Calculated properties

Nb₂PtPd (P4/mmm)
functional: r2SCAN-L
average volume per atom: 16 Å3/atom

Sr₂Au₄ZnAgAl₄ (C2/m), under an applied pressure of 1 GPa
functional: PET-MAD-S 1.6 (machine-learned potential)
average volume per atom: 21 Å3/atom

HfZrO4 (I41/a)
functional: DFT-LDA
average volume per atom: 11 Å3/atom

Ta₂W₂S₇Se (P3m1)
functional: rVV10
average volume per atom: 20 Å3/atom

YRh₂NiB (P4/mmm), uniaxial [100] strain of -1%
functional: HSE
average volume per atom: 14 Å3/atom

BaMgB₂O₅ (C2), +0.5% (100) biaxial strain
functional: r2SCAN+D3(BJ)
average volume per atom: 13 Å3/atom

Ca₂SnTe₃ (Immm)
functional: DFT-LDA
average volume per atom: 30 Å3/atom

Y₃GaN (Pm3̄m)
functional: GGA-PBEsol
average volume per atom: 21 Å3/atom

HgSe (P3₂21), uniaxial [11̄00] strain of -2.25%
functional: HSE
average volume per atom: 29 Å3/atom
observed: unstrained HgSe (F-43m): volume 28.07 Å³/atom (diffraction)

K₃La₃S₃Te₂Se (Cm)
functional: r²SCAN
average volume per atom: 33 Å3/atom

Hg₄Mg₃Se₂Te₅ (R3m)
functional: PET-OMat-S (machine-learned potential)
average volume per atom: 34 Å3/atom

Al₄N₃P (P3m1)
functional: GGA-PBEsol
average volume per atom: 12 Å3/atom

Ta₂Fe₂Ir₃Rh (Fmmm)
functional: HSE
average volume per atom: 15 Å3/atom

MgYZr₂C (P4/mmm)
functional: AM05
average volume per atom: 20 Å3/atom

Cd₃ZnSTe₃ (P3m1)
functional: r²SCAN
average volume per atom: 31 Å3/atom

Ge₅Sn₃ (R3m)
functional: GGA-PBEsol
average volume per atom: 27 Å3/atom

chalcopyrite AgGaTe₂
functional: HSE
average volume per atom: 31 Å3/atom
observed: volume 29.51 Å³/atom (diffraction)

V₂Pb (I4/mmm)
functional: vdW-DF3-opt1
average volume per atom: 16 Å3/atom

BaFe₂PAs (I4mm)
functional: HSE
average volume per atom: 18 Å3/atom

NiSi (Immm)
functional: GGA-PBEsol
average volume per atom: 12 Å3/atom
observed: NiSi (Pnma): volume 12.10 Å³/atom (diffraction)

WCuAl₄ (I4/mmm)
functional: SCAN
average volume per atom: 17 Å3/atom

Ba₂V₃O₉ (P2₁)
functional: GGA-PBEsol
average volume per atom: 15 Å3/atom
observed: volume 14.70 Å³/atom (diffraction)

AuPS₂ (Cm), uniaxial [001] strain of +1.6%
functional: PET-OMAD-S+D3(BJ) (machine-learned potential)
average volume per atom: 20 Å3/atom

Zr₃Pd₂Zn (P4mm)
functional: MACE-MPA-0 (machine-learned potential)
average volume per atom: 19 Å3/atom